## MgZnGe2O6 (R3), on the lattice of MgZnSn2O6
HSE06 hybrid DFT results
calculated band gap E$_{g}$: 3.47 eV

## ZrRuGe$_{2}$Si$_{2}$ (C2, #5), -3% uniaxial deformation along [010], cell otherwise fixed
DFT (PBE) results
calculated band gap E$_{g}$: 0.00 eV

## alpha-Ag$_{3}$VO$_{4}$
DFT (PBEsol) results
calculated band gap E$_{g}$: 0.81 eV

## ZrSi$_{5}$N$_{8}$ (I$\bar{4}$, #82), constrained to the GeSi$_{5}$N$_{8}$ lattice
HSE06@PBE results
calculated band gap E$_{g}$: 4.94 eV

## KLuS$_{2}$ (R$\bar{3}$m, #166)
revPBE results
calculated band gap E$_{g}$: 2.47 eV
lab value: optical gap = 4.03 eV (at room temperature, by photoluminescence excitation, on Eu-doped single-crystalline platelets)

## tetragonal PbTiO3 (P4mm), +2% biaxial strain in the (001) plane
B3LYP results
calculated band gap E$_{g}$: 3.22 eV

## Li$_{2}$TaNbO$_{6}$ (R$\bar{3}$, #148), under biaxial strain of +1% in the (0001) plane
DFT (PBEsol) results
calculated band gap E$_{g}$: 2.80 eV

## Sr2PbZrO6 (Fm-3m), at 2.5 GPa
HSE06@PBE results
calculated band gap E$_{g}$: 4.54 eV